First-principles data

HSEsol predicts that Ti2GeC MAX phase has an isotropic shear modulus of 126 GPa, an isotropic Young's modulus of 308 GPa, an isotropic Poisson's ratio of 0.219, an elastic constant C11 of 336 GPa, an elastic constant C12 of 94.0 GPa and an elastic constant C13 of 113 GPa.
LDA gives rock-salt YS (space group Fm-3m, No. 225) an isotropic shear modulus of 50.7 GPa, an isotropic Young's modulus of 132 GPa, an isotropic Poisson's ratio of 0.302, an elastic constant C11 of 278 GPa, an elastic constant C12 of 27.8 GPa and an elastic constant C13 of 27.8 GPa. When it is measured, the shear modulus is 48.88 GPa (NaCl type, polycrystal), the Young's modulus is 125.5 GPa (single crystal, isotropic average of ultrasonic single-crystal elastic constants), the Poisson's ratio is 0.284 (NaCl type, polycrystal), the C11 is 250 GPa and the C12 is 20 GPa.